Formula & Space group & System & Method & Remark & Result & expt. \\
\hline
AlAs$_{2}$Ga$_{3}$P$_{2}$ & R3m, no. 160 & - & GGA-PBEsol & doubtful & relative permittivity ε$_{r}$ (electronic contribution, averaged over directions) 11.14; mean long-wavelength refractive index 3.338 & - \\
gold iridium oxide AuIrO$_{2}$ & P6$_{3}$/mmc, no. 194 & - & SG4 & doubtful & relative permittivity ε$_{r}$ (electronic contribution, averaged over directions) 13.57; mean long-wavelength refractive index 3.683 & - \\
thallium indium iodide TlIn$_{4}$I$_{5}$ & Immm, no. 71 & - & GGA-PBEsol & doubtful: differences from other cells or methods may come from unequal k-meshes, smearings or other settings & relative permittivity ε$_{r}$ (electronic contribution, averaged over directions) 8.469 & - \\
wurtzite boron monophosphide & P6$_{3}$mc, no. 186 & - & GGA-PBEsol & - & relative permittivity ε$_{r}$ (electronic contribution, averaged over directions) 9.259; mean long-wavelength refractive index 3.043 & BP (F-43m): refractive index 3.1 (at 589 nm); BP (zincblende, F-43m): electronic permittivity 8.6 \\
AsLiNa$_{2}$Se$_{4}$ & I$\bar{4}$, no. 82 & - & AM05 & doubtful & relative permittivity ε$_{r}$ (electronic contribution, averaged over directions) 5.654; mean long-wavelength refractive index 2.378 & - \\
ferroelectric lithium metatantalate & - & - & GGA-PBEsol & - & relative permittivity ε$_{r}$ (electronic contribution, averaged over directions) 5.099; mean long-wavelength refractive index 2.258; birefringence n$_{∥}$ − n$_{⊥}$ relative to the optic axis 0.024 & electronic permittivity 4.497 (single crystal, in the basal plane, 300 K, polarized infrared reflectivity), refractive index 2.18 (single crystal, at 633 nm, listed as n0), size of the birefringence 0.002 (at 632.8 nm) \\
ZnHfF6 & Fm-3m & - & GGA-PBEsol & - & relative permittivity ε$_{r}$ (electronic contribution, averaged over directions) 2.158; mean long-wavelength refractive index 1.469; birefringence n$_{∥}$ − n$_{⊥}$ relative to the optic axis 0.000 & - \\
strontium calcium scandium oxide SrCaSc$_{4}$O$_{8}$ & F$\bar{4}$3m, no. 216 & - & r2SCAN+D3(BJ) & - & relative permittivity ε$_{r}$ (electronic contribution, averaged over directions) 3.808; mean long-wavelength refractive index 1.951; birefringence n$_{∥}$ − n$_{⊥}$ relative to the optic axis 0.000 & - \\
thallium mercury rhodium iodide TlHgRhI$_{6}$ & P312, no. 149 & - & GGA-PBEsol & doubtful & relative permittivity ε$_{r}$ (electronic contribution, averaged over directions) 8.066; mean long-wavelength refractive index 2.840 & - \\
cadmium gallium telluride (CdGa$_{2}$Te$_{4}$) & P$\bar{4}$2m, no. 111 & - & BLYP & doubtful & relative permittivity ε$_{r}$ (electronic contribution, averaged over directions) 10.21; mean long-wavelength refractive index 3.196 & CdGa2Te4 (I-4): refractive index 3 (spectroscopic ellipsometry) \\
Mo3WO12 & Cm & at 4 GPa & GGA-PBEsol & doubtful & relative permittivity ε$_{r}$ (electronic contribution, averaged over directions) 6.090; mean long-wavelength refractive index 2.468 & - \\
Ca$_{4}$MgS$_{2}$Te$_{3}$ & Imm2, no. 44 & - & GGA-PBEsol & - & relative permittivity ε$_{r}$ (electronic contribution, averaged over directions) 6.495; mean long-wavelength refractive index 2.549 & - \\
K$_{6}$OTe$_{2}$ & Fm$\bar{3}$m, no. 225 & - & N12 & doubtful & relative permittivity ε$_{r}$ (electronic contribution, averaged over directions) 4.245; mean long-wavelength refractive index 2.060 & - \\
KSrBi & F-43m & - & GGA-PBEsol & doubtful & relative permittivity ε$_{r}$ (electronic contribution, averaged over directions) 7.056; average κ$_{L}$ at 300 K 2.313 W/(m·K); direction-averaged lattice contribution to the thermal conductivity at 300 K with every element isotopically pure 2.320 W/(m·K); mean long-wavelength refractive index 2.656 & - \\
barium lithium silver phosphide Ba$_{4}$Li$_{3}$AgP$_{4}$ & Imm2, no. 44 & - & GGA-PBEsol & doubtful & relative permittivity ε$_{r}$ (electronic contribution, averaged over directions) 9.776; mean long-wavelength refractive index 3.127 & - \\
cesium rubidium telluride CsRbTe & F$\bar{4}$3m, no. 216 & - & r2SCAN+D3(BJ)-ATM & - & relative permittivity ε$_{r}$ (electronic contribution, averaged over directions) 3.270; mean long-wavelength refractive index 1.808; birefringence n$_{∥}$ − n$_{⊥}$ relative to the optic axis 0.000 & - \\